ZnBe4Te5 [I-4] | HSE06 | total magnetic moment per atom 0.00 Bohr magnetons per atom
MAX-phase niobium gallium carbide | r2SCAN | compression modulus 188 GPa
Ca2LaReO4(PO4)2(1 0 3) slab [I41/amd] | r2SCAN | surface energy per unit area 0.53 J/m^2
K3TaO4 [Pnma] | r²SCAN+rVV10 | volume per atom 17.5 Å^3/atom
Pd2(SeO3)(TeO3) [Pm], (0 1 0) surface | r²SCAN+rVV10 | surface energy per unit area 0.87 J/m^2
ordered LiTa0.5Nb0.5O2 [Pmma] | r²SCAN+rVV10 | formation energy from the elements -2.65 eV per atom
Li2BeGeTe4 [I-4] | r²SCAN+rVV10 | calculated min. direct gap 1.78 eV
Li2Rh3Sn(0001) slab [P-3m1] | r²SCAN+rVV10 | surface energy per unit area 1.87 J/m^2
Cu24Ge7Te [Imm2] | r2SCAN | modulus of elasticity in shear 45 GPa | Young's modulus E 122 GPa
LiBi3O5 [I23] | PBEsol | formation energy from the elements -1.30 eV per atom
Pd4ZnIn3 [P4/mmm] | r2SCAN (remark: +2.47 eV on another face) | r2SCAN adsorption energy of C relative to that of CH3 2.91 eV
ThMn2Pt3Sb3(0 1 0) slab [Imm2] | r2SCAN | work function Φ 4.88 eV
LiReO3 [Pccn] | r2SCAN | volumetric mass density 8.75 g/cc | formation energy ΔEcp relative to the most competing phases 96 meV atom⁻¹ | energy of cohesion 5.35 eV per atom | electronic density of states at the Fermi level N(EF) 0.22 per eV per atom
Li3GaN2 [Ia-3], ion: Li, by: vacancy, directions: 3 | a search for hops corrected in HSE06 (with a learned potential, which alone relaxed some or all structures) | activation energy for lithium migration in all three dimensions by the vacancy mechanism, calculated with HSE06 0.17 eV
Ac3AlN [Pm-3m] | r2SCAN | modulus of elasticity in shear 40 GPa | Young's modulus E 99 GPa
calcium diazenide [I4/mmm] | r2SCAN | volumetric mass density 2.92 g/cc | formation energy ΔEcp relative to the most competing phases -71 meV atom⁻¹ | energy of cohesion 4.53 eV per atom
sodium cuprate(III) [Pmmn] | r²SCAN+U+rVV10 | calculated electronic band gap 0.66 eV
Sc2Hf14Ga5C10Br [P-6m2] | r2SCAN | modulus of elasticity in shear 115 GPa | Young's modulus E 277 GPa
K2PdSi5S12(1 0 0) slab [I4/mcm] | r2SCAN | surface energy per unit area 0.09 J/m^2
RbBS2 [R-3c] | the study of doping limits (r²SCAN, against HSE06's band edges) | E_CBM − E_pin for n-type doping 1.00 eV
LaPbGe [Cmcm] | r2SCAN | compression modulus 58 GPa
Ir8Si [Cmmm] | r2SCAN | formation energy from the elements -0.09 eV per atom
Cu16Ta3Nb12WO48 [C2] | r2SCAN (remark: the magnetic order is undecided) | largest local moment 0.16 Bohr magnetons | saturation magnetisation μ_0M_s 0.01 T | ferromagnetic stabilization energy relative to the lowest competing magnetic order 0.0 meV per magnetic atom
Ca3CrN3 [Cmcm] | r2SCAN | formation energy from the elements -1.09 eV per atom
aluminium arsenate [Cmmm] | r2SCAN | volumetric mass density 5.13 g/cc | formation energy ΔEcp relative to the most competing phases 10 meV atom⁻¹ | energy of cohesion 5.14 eV per atom [lab value: AlAsO4 (alarsite, P3121): density 3.32 g/cm³]
Cs2SrB3CN2 [C2] | r²SCAN+rVV10 | volume per atom 27.3 Å^3/atom
Rh5Bi8 [P-1], (100) surface | r2SCAN | adsorption energy of the undissociated CH4 molecule with the r²SCAN meta-GGA -0.32 eV
Fe2PtB2 [Cmmm] | r2SCAN | largest local moment 2.56 Bohr magnetons | saturation magnetisation μ_0M_s 0.00 T | unsigned degree of spin polarisation at EF 0.00 % | ferromagnetic stabilization energy relative to the lowest competing magnetic order -59 meV per magnetic atom
MgSi2O5(0 0 1) slab [Pbcn] | r2SCAN (remark: may be polar) | surface energy per unit area 3.66 J/m^2
monoclinic InGaO3 [C2/m] | r2SCAN | volume per atom 12.3 Å^3/atom [lab value: InGaO3 (P63/mmc): volume 11.42 Å³/atom (diffraction)]
Si2AsH4(14-50) slab [R-3] | r2SCAN | surface energy per unit area 0.18 J/m^2
KIn3Cr2V2Cl12(0 1 0) slab [C2] | r2SCAN | surface energy per unit area 0.25 J/m^2